Relaxed structures from a DFT study of Na on Si's site in HfSiO4 (I41/amd)

They can include metastable forms and reference structures, such as a clean host or a free molecule. Learned potentials proposed many of the starting structures, and made any amorphous part.

A periodic cell (Hf42NaO168Si41, charge +2, atomic moments summing to 0.9 μB), relaxed in r2SCAN with forces of up to 0.17 eV/Å left:
252
Lattice="-13.1625 0 5.9708 -6.5812 -13.1625 0 3.2906 3.2906 14.927" pbc="T T T"
O -4.541 -8.252 0.354
Si -3.288 -4.924 0.74
O -6.909 -10.57 1.086
O -9.864 -12.723 1.822
O -3.292 -6.145 1.818
O -3.28 -3.713 1.824
O -7.082 -11.736 2.029
Si -6.583 -4.881 2.246
Hf -3.305 -1.642 2.235
Na -5.441 -10.26 2.546
O -7.807 -8.192 2.628
O -5.402 -8.137 2.63
O -1.192 -1.609 2.606
O -5.367 -1.627 2.654
O -7.735 -11.396 3.244
O -11.967 -11.513 3.311
O -7.798 -4.914 3.319
O -5.362 -4.924 3.312
Hf -9.925 -11.511 3.681
Si -6.619 -8.161 3.74
Hf -9.872 -4.933 3.733
Hf -3.292 -4.926 3.737
Si -6.587 -1.634 3.732
O -9.879 -9.442 4.109
O -9.875 -7.012 4.136
O -3.283 -7.025 4.13
O -3.276 -2.85 4.129
O -3.274 -0.421 4.13
O -9.88 -2.857 4.155
O -6.519 -9.453 4.729
O -13.179 -9.459 4.806
O -13.171 -7.036 4.806
O -6.611 -6.984 4.832
O -6.581 -2.851 4.81
O -6.593 -0.42 4.811
O -0.112 -0.457 4.86
Hf -13.175 -11.526 5.228
Si -9.868 -8.236 5.207
Hf -13.162 -4.989 5.198
Hf -6.585 -4.912 5.237
Si -9.879 -1.645 5.24
Si -3.284 -1.638 5.217
Hf -6.567 -11.551 5.266
O -8.65 -11.499 5.54
O -15.281 -11.512 5.639
O -11.085 -11.516 5.613
O -11.098 -4.947 5.639
O -8.661 -4.93 5.636
O -4.505 -4.929 5.627
O -2.078 -4.928 5.626
O -17.773 -11.565 5.724
O -15.258 -8.24 6.315
O -11.082 -8.243 6.289
O -8.641 -8.247 6.275
O -4.511 -8.225 6.295
O -11.1 -1.654 6.325
O -8.661 -1.651 6.317
O -2.079 -1.671 6.309
O -4.507 -1.638 6.288
Si -16.486 -11.547 6.726
Si -9.844 -11.516 6.67
Hf -13.149 -8.256 6.702
Hf -6.576 -8.219 6.725
Si -9.876 -4.946 6.714
Si -3.29 -4.93 6.711
Hf -6.571 -1.649 6.717
Hf -13.161 -1.838 6.75
O -13.143 -10.315 7.12
O -6.575 -10.3 7.122
O -13.169 -6.198 7.121
O -6.576 -6.151 7.137
O -13.158 -3.788 7.136
O -6.575 -3.721 7.127
O -6.56 0.423 7.12
O 0.008 0.432 7.143
O -16.507 -10.325 7.818
O -9.827 -10.306 7.759
O -9.865 -6.168 7.785
O -3.289 -6.15 7.782
O -9.888 -3.731 7.797
O -3.296 -3.717 7.796
O -9.834 0.414 7.822
O -3.237 0.431 7.752
Si -13.086 -11.529 8.197
Si -6.549 -11.508 8.218
Hf -16.401 -8.178 8.205
Hf -9.862 -8.239 8.195
Hf -3.285 -8.219 8.19
Si -13.163 -5.013 8.223
Si -6.579 -4.934 8.214
Hf -9.842 -1.668 8.226
Hf -3.28 -1.642 8.198
O -14.368 -8.252 8.623
O -11.939 -8.247 8.61
O -7.79 -8.229 8.609
O -5.36 -8.228 8.618
O -7.775 -1.663 8.617
O -11.961 -1.575 8.608
O -5.349 -1.636 8.618
O -1.207 -1.65 8.623
O -14.289 -11.521 9.288
O -11.877 -11.526 9.271
O -14.385 -4.967 9.282
O -11.944 -4.977 9.283
O -7.8 -4.931 9.288
O -5.366 -4.931 9.295
O -1.182 1.652 9.293
O 1.248 1.654 9.301
O -18.326 -11.909 9.683
Hf -16.273 -11.592 9.749
Si -13.144 -8.243 9.702
Si -6.579 -8.225 9.697
Hf -9.87 -4.958 9.7
Hf -3.296 -4.921 9.694
Si -13.172 -1.623 9.709
Si -6.561 -1.646 9.703
Si 0.009 -1.646 9.705
Hf -3.241 1.644 9.68
O -16.494 -9.467 10.095
O -9.865 -9.45 10.098
O -9.875 -7.022 10.104
O -3.285 -6.993 10.091
O -9.891 -2.885 10.113
O -3.288 -2.857 10.119
O -9.738 -0.475 10.135
O -3.273 -0.421 10.098
O -13.15 -2.875 10.746
O -13.145 -9.461 10.779
O -6.581 -9.44 10.78
O -13.161 -7.023 10.775
O -6.591 -7.008 10.775
O -6.568 -2.86 10.784
O -6.567 -0.427 10.783
O 0.019 -0.428 10.785
Si -16.462 -8.247 11.181
Si -9.884 -8.236 11.183
Si -3.287 -8.207 11.154
Hf -13.161 -4.944 11.194
Hf -6.587 -4.934 11.194
Si -9.849 -1.685 11.21
Si -3.284 -1.631 11.185
Hf -6.512 1.639 11.212
Hf 0.018 1.645 11.206
O -15.199 -11.53 11.622
O -11.092 -4.947 11.602
O -8.659 -4.941 11.607
O -4.513 -4.94 11.623
O -2.083 -4.937 11.626
O -4.476 1.652 11.605
O -2.05 1.652 11.601
O -17.659 -11.497 11.687
O 2.087 1.702 11.667
O -4.508 -8.201 12.237
O -15.24 -8.251 12.255
O -11.096 -8.234 12.267
O -8.671 -8.228 12.265
O -8.646 -1.692 12.299
O -11.087 -1.632 12.262
O -4.498 -1.62 12.271
O -2.072 -1.627 12.272
Hf -13.165 -8.231 12.685
Hf -6.622 -8.238 12.668
Si -9.879 -4.938 12.683
Si -3.3 -4.911 12.697
Hf -13.167 -1.659 12.694
Hf -0.001 -1.651 12.687
Hf -6.576 -1.647 12.693
Si -9.821 1.638 12.724
Si -3.261 1.668 12.682
O -13.153 -10.306 13.107
O -6.596 -10.311 13.093
O -13.175 -6.156 13.096
O -6.586 -6.162 13.106
O -13.165 -3.727 13.089
O -6.587 -3.72 13.096
O -6.568 0.431 13.11
O 0.01 0.421 13.108
O -16.413 -10.301 13.783
O -9.859 -10.285 13.765
O -9.88 -6.152 13.764
O -3.308 -6.109 13.825
O -9.887 -3.723 13.765
O -3.302 -3.686 13.774
O -9.829 0.421 13.79
O -3.272 0.456 13.764
Hf -3.35 -8.171 14.044
Hf -9.884 -8.216 14.174
Si -13.174 -4.939 14.177
Si -6.603 -4.936 14.171
Hf -9.866 -1.651 14.188
Hf -3.29 -1.586 14.16
Si -6.576 1.646 14.194
Si 0.007 1.643 14.181
O -5.394 -8.317 14.525
O -14.381 -8.225 14.586
O -11.953 -8.226 14.592
O -7.814 -8.227 14.585
O -11.938 -1.647 14.594
O -7.793 -1.641 14.602
O -5.359 -1.632 14.595
O -1.219 -1.637 14.595
O -14.387 -4.931 15.262
O -11.959 -4.936 15.257
O -7.813 -4.93 15.256
O -5.382 -4.912 15.251
O -7.788 1.646 15.286
O 1.232 1.639 15.261
O -5.358 1.653 15.268
O -1.204 1.656 15.267
Si -6.581 -8.234 15.643
Si -13.169 -8.224 15.672
Hf -9.892 -4.933 15.663
Hf -3.347 -4.779 15.665
Si -6.577 -1.635 15.677
Hf -9.853 1.653 15.707
Hf -3.291 1.674 15.671
O -16.443 -9.433 16.076
O -9.885 -9.431 16.085
O -9.891 -7.001 16.084
O -9.874 -2.858 16.083
O -3.307 -2.802 16.073
O -9.869 -0.414 16.115
O -3.285 -0.39 16.085
O -6.587 -7.009 16.715
O -13.168 -9.435 16.763
O -13.171 -7.01 16.756
O -13.164 -2.861 16.76
O -6.577 -2.856 16.753
O -6.584 -0.422 16.763
Si -9.896 -8.215 17.159
Hf -13.176 -4.935 17.165
Hf -6.615 -4.928 17.153
Si -9.871 -1.647 17.168
Hf -6.58 1.649 17.182
O -11.11 -4.943 17.578
O -8.674 -4.943 17.572
O -8.655 1.705 17.641
O -4.513 1.659 17.584
O -15.254 -8.202 18.238
O -11.103 -8.223 18.25
O -11.084 -1.663 18.253
O -8.658 -1.661 18.252
Si -9.89 -4.956 18.648
Hf -13.16 -8.23 18.652
Si -9.867 1.688 18.728
O -13.198 -6.172 19.09
O -13.182 -3.73 19.088
O -6.59 2.872 19.097
O -9.866 0.421 19.761
O -9.878 2.874 19.899
Si -13.192 -4.951 20.162
O -11.939 -1.649 20.566

A periodic cell (Hf16NaO64Si15, charge +2, atomic moments summing to 0.9 μB), relaxed in r2SCAN with forces of up to 0.24 eV/Å left:
96
Lattice="6.5812 -6.5812 5.9708 6.5812 6.5812 5.9708 -6.5812 -6.5812 5.9708" pbc="T T T"
O -1.227 -1.657 2.659
O 1.188 -1.66 2.696
Si -0.037 -1.669 3.78
Hf 3.447 1.592 3.76
O 3.266 -2.877 4.144
O 3.241 -0.438 4.147
O -0.033 -2.896 4.835
O -0.099 -0.469 4.903
Hf 0.004 -4.957 5.213
Si 3.219 -1.659 5.224
O -2.067 -4.972 5.624
O 4.461 -5.045 5.601
O 2.087 1.632 5.596
O -4.533 -4.874 5.738
O 2.056 -4.945 5.682
O 4.51 1.631 5.652
O 2.013 -1.672 6.316
O 4.428 -1.579 6.289
Hf 6.478 -1.646 6.617
Si -3.245 -4.966 6.721
Si 3.306 -4.948 6.728
Si 3.279 1.639 6.724
Hf 6.558 4.844 6.747
Hf -0.036 -1.667 6.772
O 6.232 -3.618 6.853
O -0.022 -6.14 7.12
O 6.576 0.434 7.118
O 6.579 2.841 7.15
O -0.033 -3.709 7.155
O 6.804 -6.091 7.377
O -3.294 -6.157 7.831
O -3.199 -3.761 7.841
O 3.317 -3.742 7.832
O 3.246 0.433 7.802
O 3.274 2.861 7.787
O 3.356 -6.134 7.855
Na 7.847 -3.779 8.014
Hf -3.311 -8.256 8.204
Hf 3.273 -8.242 8.211
Si -0.02 -4.932 8.192
Hf 3.262 -1.632 8.221
Si 6.574 1.612 8.229
O -1.241 -8.15 8.573
O 1.209 -8.126 8.568
O 6.405 -5.813 8.607
O 7.769 -1.692 8.615
O 5.315 -1.614 8.624
O -1.224 -1.595 8.691
O 1.192 -1.612 8.68
O -1.189 -4.947 9.321
O 1.178 -4.928 9.295
O 5.355 1.621 9.292
O 7.797 1.619 9.296
O 7.44 -5.271 9.408
Si -0.013 -8.129 9.626
Hf 3.118 -4.937 9.683
Si 6.537 -1.684 9.687
Hf 3.282 1.644 9.716
Hf 9.861 1.626 9.712
Si -0.007 -1.572 9.784
O 3.287 -9.438 10.108
O 3.267 -7.002 10.141
O 3.255 -2.875 10.117
O 9.834 -2.906 10.118
O 9.837 -0.458 10.093
O 3.242 -0.423 10.137
O 0.006 -9.369 10.631
O 6.536 -2.979 10.695
O -0.028 -6.953 10.75
O -0.013 -2.848 10.814
O 6.576 -0.488 10.792
O -0.005 -0.395 10.931
Hf -0.063 -11.34 11.216
Si 3.26 -8.238 11.21
Hf 0 -4.928 11.247
Si 3.259 -1.653 11.198
Si 9.85 -1.671 11.187
Hf 6.6 -4.975 11.421
O 4.512 -4.94 11.479
O 2.072 -4.926 11.604
O 2.042 -8.282 12.288
O 4.475 -8.245 12.308
O 2.057 -1.663 12.307
O 4.492 -1.659 12.252
O 8.635 -1.657 12.261
O 11.068 -1.655 12.278
Si 3.327 -4.931 12.644
Hf 6.562 -1.621 12.666
O 6.589 -3.708 13.145
O 6.581 -6.131 13.184
O 3.33 -6.145 13.725
O 3.33 -3.728 13.732
Hf 3.315 -8.176 14.186
Si 6.588 -4.903 14.262
O 5.345 -4.901 15.287
O 7.808 -4.9 15.31

A periodic cell (Hf16NaO64Si15, charge +3), relaxed in HSE06 with forces of up to 0.23 eV/Å left:
96
Lattice="6.5812 -6.5812 5.9708 6.5812 6.5812 5.9708 -6.5812 -6.5812 5.9708" pbc="T T T"
O -1.207 -1.611 2.574
O 1.177 -1.53 2.606
Hf 3.643 1.543 3.575
Si -0.033 -1.594 3.705
O 3.246 -2.9 4.117
O 3.418 -0.489 4.087
O 1.763 1.431 4.525
O -0.009 -2.838 4.748
O -0.13 -0.407 4.802
Hf -0.009 -4.921 5.187
Si 3.288 -1.679 5.188
O -4.593 -5.014 5.641
O 2.073 -4.97 5.609
O 4.49 -5.041 5.575
O -2.115 -4.931 5.619
O 4.474 1.583 5.567
O 2.055 -1.601 6.248
O 4.486 -1.695 6.281
Si -3.345 -4.979 6.657
Si 3.302 -4.972 6.673
Hf -0.017 -1.648 6.69
Hf 6.527 -1.608 6.706
Si 3.374 1.642 6.734
Hf 6.564 4.752 6.712
O 0.044 -6.149 7.088
O 6.379 -4.058 7.097
O 0.062 -3.711 7.082
O 6.551 0.402 7.101
O 6.561 2.786 7.106
O 3.29 -3.747 7.739
O -3.299 -6.171 7.769
O 3.324 -6.167 7.773
O -3.389 -3.795 7.79
O 3.283 0.412 7.751
O 3.35 2.843 7.789
O 6.085 -5.197 7.983
Si 0.159 -4.931 8.124
Hf -3.287 -8.29 8.182
Hf 3.272 -8.236 8.188
Hf 3.255 -1.675 8.184
Si 6.554 1.586 8.207
O 1.202 -8.253 8.61
O -1.211 -8.234 8.599
O 7.74 -1.699 8.596
O -1.218 -1.635 8.644
O 1.19 -1.601 8.631
O 5.34 -1.647 8.588
Na 7.709 -3.877 8.769
O 1.305 -4.957 9.247
O -1.022 -4.919 9.235
O 5.494 -4.81 9.182
O 5.343 1.613 9.267
O 7.77 1.602 9.262
Hf 3.299 -4.957 9.625
Si -0.009 -8.237 9.684
Si -0.007 -1.623 9.73
Si 6.52 -1.626 9.695
Hf 3.276 1.621 9.689
Hf 9.832 1.595 9.691
O 3.266 -9.465 10.102
O 3.298 -7.033 10.105
O 3.279 -2.884 10.08
O 9.872 -2.943 10.065
O 3.268 -0.45 10.098
O 9.831 -0.503 10.076
O 6.579 -2.891 10.724
O -0.023 -9.434 10.804
O -0.014 -7.022 10.759
O 0.006 -2.887 10.761
O 6.541 -0.433 10.768
O -0.014 -0.447 10.903
Hf -0.057 -11.489 11.056
Si 3.264 -8.254 11.182
Hf 0.065 -4.97 11.163
Si 3.27 -1.673 11.168
Si 9.859 -1.722 11.157
Hf 6.413 -4.944 11.322
O 4.422 -4.941 11.533
O 2.044 -4.967 11.593
O 8.528 -4.619 11.815
O 4.485 -1.673 12.247
O 8.652 -1.692 12.249
O 11.083 -1.707 12.228
O 2.042 -8.27 12.263
O 4.472 -8.276 12.28
O 2.055 -1.685 12.256
Si 3.241 -4.958 12.666
Hf 6.571 -1.638 12.668
O 6.534 -6.142 13.095
O 6.438 -3.715 13.107
O 3.279 -6.174 13.729
O 3.259 -3.758 13.74
Hf 3.309 -8.216 14.158
Si 6.541 -4.928 14.164
O 5.339 -4.961 15.237
O 7.768 -4.911 15.212

A periodic cell (Hf16NaO64Si15, charge +2, net moment 1 μB), relaxed in HSE06 with forces of up to 0.30 eV/Å left:
96
Lattice="6.5812 -6.5812 5.9708 6.5812 6.5812 5.9708 -6.5812 -6.5812 5.9708" pbc="T T T"
O -1.207 -1.619 2.6
O 1.178 -1.567 2.623
Si -0.027 -1.623 3.725
O 1.407 1.372 3.691
Hf 3.478 1.572 3.773
O 3.25 -2.902 4.138
O 3.368 -0.487 4.155
O -0.01 -2.868 4.765
O -0.108 -0.452 4.833
Hf -0.009 -4.937 5.211
Si 3.267 -1.693 5.222
O 4.45 -5.085 5.542
O -2.129 -4.973 5.598
O 2.051 -4.962 5.625
O 4.554 1.611 5.658
O 2.091 1.655 5.683
O -4.65 -4.954 5.83
O 2.048 -1.654 6.292
O 4.474 -1.677 6.304
Si -3.285 -4.99 6.719
Si 3.285 -4.975 6.679
Hf -0.02 -1.646 6.711
Hf 6.505 -1.563 6.708
Si 3.329 1.625 6.728
Hf 6.57 4.764 6.737
O 6.078 -3.973 7.049
O 0.003 -6.157 7.111
O -0.01 -3.721 7.117
O 6.6 0.419 7.114
O 6.601 2.805 7.119
O 3.271 -3.748 7.746
O -3.253 -6.179 7.818
O 3.306 -6.168 7.785
O -3.212 -3.771 7.812
O 3.302 0.416 7.799
O 3.326 2.838 7.796
O 6.029 -5.114 7.965
Na 7.838 -3.852 8.105
Hf -3.284 -8.259 8.207
Hf 3.269 -8.246 8.207
Si 0.053 -4.942 8.171
Hf 3.257 -1.671 8.21
Si 6.577 1.606 8.215
O -1.213 -8.26 8.616
O 1.204 -8.251 8.632
O 7.751 -1.727 8.591
O 5.349 -1.615 8.607
O -1.208 -1.595 8.67
O 1.196 -1.603 8.658
O 5.419 -4.812 9.191
O -1.117 -4.958 9.289
O 1.254 -4.945 9.256
O 5.357 1.623 9.262
O 7.785 1.615 9.274
Si -0.011 -8.236 9.696
Hf 3.282 -4.957 9.651
Si 6.547 -1.649 9.7
Hf 3.299 1.621 9.683
Hf 9.842 1.605 9.672
Si 0.003 -1.606 9.752
O 3.276 -9.475 10.123
O 3.273 -7.043 10.122
O 3.279 -2.871 10.094
O 9.877 -2.904 10.109
O 9.818 -0.482 10.082
O 3.247 -0.436 10.133
O -0.039 -9.428 10.82
O -0.007 -7.021 10.774
O 0.006 -2.867 10.779
O 6.576 -2.875 10.756
O 6.577 -0.436 10.762
O -0.006 -0.431 10.923
Hf -0.079 -11.481 11.062
Si 3.259 -8.262 11.201
Hf 0.063 -4.955 11.157
Hf 6.585 -4.956 11.214
Si 3.271 -1.667 11.189
Si 9.861 -1.684 11.183
O 4.508 -4.94 11.529
O 2.089 -4.952 11.587
O 2.038 -8.313 12.285
O 4.473 -8.254 12.289
O 2.059 -1.674 12.278
O 4.49 -1.665 12.261
O 8.658 -1.668 12.272
O 11.088 -1.668 12.251
Si 3.316 -4.948 12.645
Hf 6.574 -1.655 12.671
O 6.587 -6.152 13.093
O 6.592 -3.728 13.082
O 3.303 -6.166 13.723
O 3.298 -3.747 13.734
Si 6.598 -4.935 14.148
Hf 3.337 -8.215 14.181
O 5.371 -4.935 15.212
O 7.787 -4.928 15.262

A periodic cell (Hf16NaO64Si15, charge +1), relaxed in HSE06 with forces of up to 0.26 eV/Å left:
96
Lattice="6.5812 -6.5812 5.9708 6.5812 6.5812 5.9708 -6.5812 -6.5812 5.9708" pbc="T T T"
O 1.197 -1.669 2.714
O -1.227 -1.643 2.661
Si -0.038 -1.636 3.772
Hf 3.367 1.571 3.754
O 3.266 -0.464 4.143
O 3.276 -2.886 4.152
O -0.031 -2.872 4.827
O -0.139 -0.469 4.914
Hf 0.002 -4.937 5.215
Si 3.222 -1.669 5.223
O 4.46 -5.047 5.613
O -2.074 -4.949 5.643
O 2.102 1.634 5.632
O 4.501 1.631 5.649
O -4.515 -4.88 5.703
O 2.059 -4.938 5.684
O 2.014 -1.67 6.307
O 4.417 -1.57 6.293
Hf 6.483 -1.633 6.603
Si -3.267 -4.962 6.723
Si 3.303 -4.945 6.727
Si 3.298 1.644 6.738
Hf -0.045 -1.656 6.767
Hf 6.572 4.918 6.761
O 6.244 -3.568 6.861
O -0.026 -6.134 7.123
O 6.573 0.464 7.123
O -0.041 -3.71 7.154
O 6.576 2.866 7.157
O 6.801 -6.128 7.3
O -3.273 -6.165 7.809
O -3.294 -3.762 7.839
O 3.317 -3.742 7.825
O 3.258 0.443 7.814
O 3.293 2.863 7.794
O 3.339 -6.125 7.853
Hf -3.313 -8.256 8.204
Hf 3.284 -8.236 8.207
Si -0.045 -4.931 8.197
Na 7.726 -3.8 8.151
Hf 3.262 -1.627 8.219
Si 6.577 1.641 8.226
O -1.231 -8.161 8.569
O 1.209 -8.114 8.567
O 6.46 -5.721 8.564
O 7.76 -1.677 8.613
O 5.312 -1.594 8.631
O -1.229 -1.599 8.686
O 1.184 -1.61 8.671
O -1.226 -4.933 9.304
O 1.161 -4.92 9.29
O 5.365 1.634 9.299
O 7.799 1.629 9.293
O 7.61 -5.369 9.445
Si -0.009 -8.132 9.628
Hf 3.117 -4.935 9.682
Si 6.531 -1.665 9.683
Hf 3.273 1.648 9.726
Hf 9.878 1.623 9.705
Si -0.012 -1.574 9.775
O 3.279 -9.425 10.109
O 3.273 -7 10.142
O 3.258 -2.872 10.113
O 9.825 -2.902 10.12
O 9.831 -0.463 10.094
O 3.243 -0.431 10.143
O 0.019 -9.371 10.625
O -0.033 -6.945 10.732
O 6.537 -2.97 10.671
O -0.015 -2.836 10.804
O 6.579 -0.478 10.788
O 0 -0.393 10.903
Si 3.26 -8.232 11.207
Hf -0.015 -4.903 11.246
Si 3.263 -1.658 11.197
Si 9.853 -1.672 11.185
Hf -0.047 -11.362 11.276
Hf 6.631 -4.991 11.352
O 4.511 -4.935 11.467
O 2.077 -4.924 11.605
O 4.496 -1.67 12.242
O 2.046 -8.252 12.279
O 4.462 -8.263 12.308
O 2.071 -1.677 12.303
O 8.64 -1.663 12.256
O 11.064 -1.643 12.271
Si 3.336 -4.933 12.635
Hf 6.563 -1.627 12.665
O 6.598 -3.714 13.128
O 6.581 -6.122 13.17
O 3.339 -6.145 13.715
O 3.344 -3.737 13.726
Hf 3.294 -8.19 14.182
Si 6.59 -4.899 14.252
O 5.356 -4.904 15.282
O 7.81 -4.902 15.291

A periodic cell (Hf16NaO64Si15, net moment 1 μB), relaxed in HSE06 with forces of up to 0.20 eV/Å left:
96
Lattice="6.5812 -6.5812 5.9708 6.5812 6.5812 5.9708 -6.5812 -6.5812 5.9708" pbc="T T T"
O -1.23 -1.723 2.662
O 1.185 -1.605 2.672
Si -0.032 -1.624 3.752
Hf 3.266 1.588 3.869
O 3.262 -2.886 4.14
O 3.307 -0.478 4.163
O 0.006 -2.858 4.815
O -0.12 -0.456 4.877
Hf -0.001 -4.925 5.228
Si 3.239 -1.678 5.228
O 4.432 -5.021 5.577
O -4.555 -4.937 5.736
O -2.101 -4.928 5.666
O 2.044 -4.923 5.675
O 4.553 1.636 5.703
O 2.153 1.669 5.866
O 2.034 -1.664 6.315
O 4.433 -1.592 6.3
Hf 6.503 -1.649 6.598
Si 3.287 -4.943 6.71
Hf -0.032 -1.639 6.749
Hf 6.561 4.878 6.734
Si -3.297 -4.959 6.759
O 6.248 -3.565 6.8
Si 3.404 1.646 6.839
O -0.036 -6.126 7.118
O -0.04 -3.705 7.149
O 6.584 0.444 7.136
O 6.365 -6.146 7.178
O 6.594 2.847 7.155
O -3.288 -6.172 7.818
O 3.281 -6.136 7.819
O -3.346 -3.739 7.835
O 3.33 -3.748 7.818
O 3.369 0.431 7.889
O 3.396 2.865 7.883
Hf -3.306 -8.229 8.207
Hf 3.287 -8.237 8.216
Si -0.059 -4.926 8.205
Na 7.608 -3.938 8.167
Hf 3.278 -1.635 8.227
Si 6.588 1.627 8.23
O 5.892 -5.734 8.321
O -1.225 -8.156 8.563
O 1.214 -8.106 8.562
O 7.765 -1.72 8.609
O 5.324 -1.618 8.637
O -1.224 -1.61 8.668
O 1.197 -1.625 8.661
O -1.224 -4.925 9.311
O 1.177 -4.921 9.277
O 5.389 1.635 9.326
O 7.815 1.63 9.284
Si -0.004 -8.129 9.616
O 7.888 -5.172 9.675
Hf 3.14 -4.942 9.675
Si 6.545 -1.661 9.685
Hf 9.883 1.629 9.67
Si -0.007 -1.591 9.751
Hf 3.284 1.643 9.768
O 3.246 -9.432 10.145
O 3.296 -7.008 10.121
O 3.257 -2.873 10.111
O 9.864 -2.872 10.135
O 9.823 -0.448 10.091
O 3.247 -0.438 10.16
O 0.035 -9.376 10.594
O -0.021 -6.955 10.733
O 6.53 -2.922 10.715
O -0.006 -2.845 10.795
O 6.593 -0.458 10.775
O -0.001 -0.409 10.866
Hf -0.069 -11.373 11.229
Si 3.267 -8.221 11.21
Hf 0.001 -4.918 11.219
Si 3.26 -1.666 11.204
Si 9.855 -1.652 11.19
Hf 6.769 -4.979 11.283
O 4.542 -4.935 11.433
O 2.104 -4.937 11.592
O 4.49 -1.663 12.247
O 4.473 -8.263 12.299
O 2.053 -8.208 12.275
O 2.06 -1.672 12.297
O 8.647 -1.665 12.262
O 11.064 -1.64 12.275
Si 3.381 -4.934 12.611
Hf 6.563 -1.635 12.656
O 6.606 -3.694 13.135
O 6.6 -6.136 13.155
O 3.365 -6.145 13.702
O 3.357 -3.732 13.705
Hf 3.291 -8.214 14.183
Si 6.612 -4.905 14.216
O 5.375 -4.909 15.257
O 7.826 -4.914 15.275

A periodic cell (Hf16NaO64Si15, charge -1), relaxed in HSE06 with forces of up to 0.15 eV/Å left:
96
Lattice="6.5812 -6.5812 5.9708 6.5812 6.5812 5.9708 -6.5812 -6.5812 5.9708" pbc="T T T"
O 1.213 -1.621 2.646
O -1.229 -1.583 2.679
Si 0.008 -1.622 3.721
Hf 3.133 1.641 3.752
O 3.307 -2.859 4.146
O 3.288 -0.438 4.156
O 0 -2.865 4.779
O 0.063 -0.473 4.858
Hf -0.009 -4.935 5.218
Si 3.308 -1.649 5.221
O -4.464 -5.012 5.576
O 4.493 -4.928 5.61
O -2.076 -4.944 5.658
O 2.068 -4.935 5.656
O 4.544 1.644 5.681
O 2.14 1.628 5.763
O 2.109 -1.687 6.311
O 4.523 -1.62 6.298
O 6.802 -3.501 6.633
Si -3.32 -4.95 6.716
Si 3.301 -4.952 6.697
Hf 0.005 -1.662 6.677
Hf 6.595 -1.494 6.709
Hf 6.582 5.072 6.679
Si 3.368 1.637 6.779
O 6.554 -6.168 6.901
O -0.043 -6.163 7.108
O -0.04 -3.743 7.104
O 6.586 2.912 7.133
O 6.594 0.507 7.162
O -3.325 -6.155 7.791
O 3.286 -6.15 7.791
O 3.379 -3.756 7.802
O -3.36 -3.711 7.754
O 3.374 0.412 7.833
O 3.342 2.856 7.84
Hf -3.315 -8.21 8.206
Hf 3.297 -8.234 8.216
Si -0.111 -4.953 8.182
Na 6.143 -4.581 8.202
Hf 3.297 -1.657 8.206
Si 6.595 1.734 8.225
O -1.226 -8.192 8.607
O 1.21 -8.19 8.612
O -1.219 -1.709 8.568
O 1.228 -1.744 8.576
O 5.394 -1.748 8.607
O 7.791 -1.641 8.618
O 1.116 -4.95 9.245
O -1.287 -4.938 9.274
O 5.381 1.676 9.3
O 7.8 1.677 9.305
O 7.79 -4.902 9.496
Si 0 -1.73 9.628
Si -0.01 -8.214 9.677
Hf 3.114 -4.956 9.686
Si 6.592 -1.664 9.709
Hf 3.303 1.633 9.731
Hf 9.88 1.649 9.697
O 5.112 -5.107 9.836
O 3.274 -9.441 10.135
O 3.205 -7.018 10.104
O 3.254 -2.887 10.114
O 9.87 -2.852 10.111
O 3.33 -0.472 10.098
O 9.873 -0.433 10.116
O -0.05 -9.502 10.648
O 0.008 -0.495 10.635
O -0.006 -2.901 10.734
O -0.002 -7.012 10.777
O 6.578 -2.845 10.809
O 6.569 -0.427 10.751
Hf 0.025 -11.641 11.163
Si 3.274 -8.212 11.189
Hf 6.7 -4.96 11.222
Hf -0.049 -4.897 11.191
Si 3.29 -1.672 11.188
Si 9.868 -1.648 11.19
O 2.083 -4.944 11.596
O 4.593 -4.896 11.8
O 4.5 -8.208 12.246
O 2.078 -8.14 12.27
O 2.079 -1.65 12.252
O 4.499 -1.672 12.266
O 11.073 -1.658 12.269
O 8.656 -1.644 12.269
Si 3.266 -4.933 12.714
Hf 6.573 -1.661 12.685
O 6.645 -6.192 13.129
O 6.646 -3.716 13.146
O 3.236 -6.151 13.779
O 3.232 -3.715 13.78
Hf 3.287 -8.239 14.164
Si 6.604 -4.962 14.177
O 5.356 -4.988 15.206
O 7.829 -4.989 15.234
